Computed values

HSE06 run on infinite-layer CaCuO₂, +2% uniaxial deformation along [100], cell otherwise fixed finished: computed band gap = 0.00 eV [experimental value: unstrained CaCuO2 (P4/mmm): band gap 1.5 eV]
rMGGAC run on SrSi2-type BaSi₂ finished: computed band gap = 0.40 eV [experimental value: BaSi2 (orthorhombic, BaSi2 type, Pnma): band gap 1.3 eV (300 K, indirect; one of two listed values)]
PBEsol run on In₂BP₃ [I-4m2, no. 119], ε_[001] = -3%, uniaxial finished: computed band gap = 0.16 eV
GW (G0W0 from PBE) run on ordered In₀.₅Al₀.₅N [R3m, no. 160], +3% biaxial strain in (10-10), no Poisson relaxation finished: computed band gap = 1.27 eV [experimental value: In0.5Al0.5N (alloy, wurtzite, P63mc): optical gap 2.56 eV (film, sputtered on sapphire, degenerate n-type 10^20-10^21 cm-3, Burstein-Moss shifted)]
evGW0@r2SCAN run on GaAl₃InBAs₆ [Cm, no. 8] finished: computed band gap = 1.12 eV
DD-r2SCANH run on CdLaLuSiO₆ [R3, no. 146] finished: computed band gap = 6.11 eV
AM05 run on lithium niobite (LiNbO₂) finished: computed band gap = 1.62 eV
HSE06 run on LaTi₂Al₄ [I4/mmm, no. 139] finished: computed band gap = 0.00 eV
HSE06 run on Ca₂LaTaO₆ [C2/m, no. 12], +2.25% [100]/[010] shear strain finished: computed band gap = 4.67 eV
GFN1-xTB (tight binding) run on Si₃C [P-3m1, no. 164] finished: computed band gap = 0.00 eV
HSE06 run on ordered Ta₀.₅Nb₀.₅As [Imm2, no. 44] finished: computed band gap = 0.00 eV
PBE0 run on CsRb₂As [Fm-3m, no. 225] finished: computed band gap = 1.80 eV
HSE06 run on LaCu₂Al [P6₃/mmc, no. 194] finished: computed band gap = 0.00 eV
HISS run on NaRhS₂ [R-3m, no. 166] finished: computed band gap = 2.79 eV
vdW-DF-cx run on ScInAl₂N₄ [R3m, no. 160], (0001) in-plane biaxial strain of +1.5% finished: computed band gap = 1.52 eV
HSE06 run on SbRh₃ [Pm-3m, no. 221], +2.4% biaxial strain in (001), no Poisson relaxation finished: computed band gap = 0.00 eV
HSEsol run on InAlAsSb [Pmmn] finished: computed band gap = 0.00 eV
MS2 run on CaNiAuSi₂ [I-4m2, no. 119] finished: computed band gap = 0.00 eV
HSE06 run on Ba₂PBr [R-3m, no. 166] finished: computed band gap = 1.87 eV
HSE06 run on NiCu₃In₂ [P-3m1, no. 164] finished: computed band gap = 0.00 eV
HISS run on Zr₂BiSb [R3m, no. 160], ε_[0001] = -1.5%, uniaxial finished: computed band gap = 0.00 eV
PBEsol run on In2GaPAs2 [P3m1], on the lattice of In2GaPSb2 finished: computed band gap = 0.00 eV
evGW0@PBEsol run on TlInCd₂F₄Cl₂ [I4mm, no. 107], pressure: 1 GPa finished: computed band gap = 3.48 eV
r²SCAN run on Au2In2CuSb [R3m] finished: computed band gap = 0.00 eV
MN15-L run on L12 TiCo₃ [Pm-3m, no. 221], (111) in-plane biaxial strain of -1.2% (remark: doubtful) finished: computed band gap = 0.00 eV
DD-r2SCANH run on KAgF₂ [R-3m, no. 166] finished: computed band gap = 6.46 eV
HSE06 run on chalcopyrite ZnGeAs2 [I-42d], +3.6% biaxial strain in the (110) plane finished: computed band gap = 0.45 eV [experimental value: unstrained ZnGeAs2 (I-42d): band gap 1.15 eV]
HISS run on CsBa₂O₆I [R3, no. 146] finished: computed band gap = 5.00 eV
HSE06 run on SnSi₆C [P3m1, no. 156] finished: computed band gap = 0.00 eV
r²SCAN run on TaMnCoGa [F-43m, no. 216] finished: computed band gap = 0.19 eV
HSE06 run on BeZn2S3 [Imm2], at 3 GPa finished: computed band gap = 4.07 eV
HSE06+D3(BJ) run on GaBNAs [Amm2, no. 38], lattice fixed to that of AlBNAs finished: computed band gap = 2.30 eV